First-principles data

| crystal | symmetry | case | method | remark | result | expt. |
|---|---|---|---|---|---|---|
| CuOCl | Pna21, No. 33 | - | r2SCAN+D3(BJ) | - | atomic volume 17.2 Å3/atom | - |
| HfRhNiZn | I-4m2 | - | LDA | doubtful: it includes the strain energy of another functional's geometry | formation energy -0.61 eV atom⁻¹ | - |
| MoWNbS6 | Cm, No. 8 | - | GFN1-xTB (tight binding) | doubtful: it relaxed to a cell whose proportions differ from the given one's by over 8% | average DOS within approximately ±0.2 eV of the Fermi level 0.690 states/eV per atom | - |
| CoNi3Mn | I4mm, No. 107 | - | SevenNet-l3i5 (machine-learned potential) | without LO-TO splitting | ω_max(Γ) 286 cm-1 | - |
| WMo2Pt2 | I4mm | - | WC | doubtful: it includes the strain energy of another functional's geometry | formation energy -0.12 eV atom⁻¹ | - |
| In2Au2Co | P-3m1, No. 164 | - | SCAN+rVV10 | - | net magnetization 0.42 μB per atom | - |
| B2 RuTi | Pm-3m, No. 221 | -1.5% strain along the [111] axis, no transverse cell relaxation | HSE06 | - | average DOS within approximately ±0.2 eV of the Fermi level 0.156 states/eV per atom; mean Fermi speed 9.062 10⁵ m/s; strain energy 4.703 meV per atom; uniaxial stress (tension positive) -6.260 GPa | - |
| RbNa2VO4 | I-42m | on the lattice of KNa2VO4 | SCAN+rVV10 | - | calculated minimum direct band gap 4.303 eV | - |
| FeS | P-6m2 | at 6 GPa | MS1 | not the ground state; doubtful | atomic volume 13.3 Å3/atom | FeS (P-62c) at ambient pressure: volume 15.08 Å³/atom (294 K, diffraction) |
| Al3Ga2Sc3P8 | Cmm2, No. 35 | - | rSCAN | - | calculated band gap E_g 1.15 eV | - |
| Au2MgSiS3Se | Cm | - | PET-OMat-S (machine-learned potential) | - | formation energy -0.48 eV atom⁻¹ | - |
| Bi2Ba2O7 | C2/m, No. 12 | -3.6% (010) biaxial strain, out-of-plane dimension fixed | PBEsol | - | m_e* 0.57 m₀ | - |
| CsCuF3 | P4/mbm | - | PBEsol+U | - | maximum local spin moment 0.775 μ_B | - |
| Ga2ScYN4 | R3m, No. 160 | - | SevenNet-l3i5 (machine-learned potential) | - | formation energy -0.85 eV atom⁻¹ | - |
| Ag3Cu3La2Sr | P-62m, No. 189 | - | TASK | - | calculated band gap E_g 0.00 eV | - |
| Al4RuRh2 | R3m, No. 160 | biaxial ε_∥ = +1%, (0001) plane | HSE06 | doubtful: the average over energy may be far from the value at the Fermi level itself, and can even change the other way | average DOS within approximately ±0.2 eV of the Fermi level 0.525 states/eV per atom | - |